First-principles data

Q: What does DFT-PBE give for the (010) surface of Fe2CoPt in Immm (8.5 Å film)?
A: The net magnetic moment is 1.99 μB/atom.

Q: What does r2SCAN+rVV10 give for CrVP$_2$Se$_8$ in #5?
A: The net magnetic moment is 0.42 μB/atom.

Q: What does DFT (LDA) give for NiAs-type CrSb?
A: The net magnetic moment is 1.42 μB/atom.

Task: estimate the DFT-PBEsol result for the AuNi(001) surface in #12 (4.3 Å thick film).
Answer: net magnetic moment 0.28 μB/atom

Q: What does DFT-PBEsol give for the Heusler SnMnNi$_2$(110) surface (8.4 Å thick film)?
A: The net magnetic moment is 1.06 μB/atom.

Q: What does DFT-PBEsol give for the (110) surface of Fe2PtPd in Pmmm (6.5 Å film)?
A: The net magnetic moment is 1.70 μB/atom.

Q: What does DFT-PBEsol give for PdCo in #187?
A: The net magnetic moment is 1.14 μB/atom.
Measurements on PdCo (alloy, Fm-3m) find a saturation moment per atom of 1.165 μB (magnetic induction).

Q: What does DFT-PBE give for the (110) surface of HfZrCrN3 in I4mm (6.7 Å film)?
A: The net magnetic moment is 0.48 μB/atom.

Q: What does rVV10 give for a sheet of NiGaS2Br2 in Pmm2 (2 layers)?
A: The net magnetic moment is 0.02 μB/atom.

Q: What does PBE+D3(BJ) give for a sheet of Fe$_2$AsCl in #99 (thickness 1 layer)?
A: The net magnetic moment is 1.20 μB/atom.

Q: What does HSEsol give for AsPV$_2$O$_8$ in #38?
A: The net magnetic moment is 0.33 μB/atom.

Task: estimate the DFT-PBE result for the bcc Fe(001) surface in #229 (18.4 Å thick film).
Answer: net magnetic moment 2.38 μB/atom

Q: What does DFT-PBE give for the Ni$_3$FeB$_2$(110) surface in #42 (5.4 Å thick film)?
A: The net magnetic moment is 0.48 μB/atom.

Task: estimate the DFT-PBEsol result for Fe$_3$WMo$_2$Ge$_2$ in #25.
Answer: net magnetic moment 0.75 μB/atom

Q: What does DFT-PBE give for CoTiGe in #189?
A: The net magnetic moment is 0.10 μB/atom.

Q: What does DFT-PBE give for B20-type MnGe?
A: The net magnetic moment is 0.99 μB/atom.
In the lab, it shows a saturation moment per atom of 1 μB (cubic B20 (FeSi type), ceramic, high-field magnetisation).

Task: estimate the PW91 result for the monoclinic Cr$_3$S$_4$(001) surface (5.4 Å thick film).
Answer: net magnetic moment 0.91 μB/atom

Q: What does DFT-PBE give for a sheet of CrTiBr$_6$?
A: The net magnetic moment is 0.50 μB/atom.

Q: What does DFT-PBEsol give for CuFe$_3$Y$_6$ in #147?
A: The net magnetic moment is 0.10 μB/atom.

Q: What does r2SCAN+rVV10 give for H$_4$FeMnO$_4$ in #10 (remark: not the ground state)?
A: The net magnetic moment is 0.90 μB/atom.

Q: What does DFT-PBE give for the CoFeB(010) surface in #46 (10.0 Å thick film)?
A: The net magnetic moment is 1.08 μB/atom.

Task: estimate the DFT-PBEsol result for NiFe$_2$Mn in #99.
Answer: net magnetic moment 1.89 μB/atom

Task: estimate the DFT-r2SCAN result for KNaMn2Fe2As4 in Cmm2.
Answer: net magnetic moment 0.79 μB/atom

Task: estimate the PBE+D2 result for CdCl2-type NiCl$_2$ in #166.
Answer: net magnetic moment 0.67 μB/atom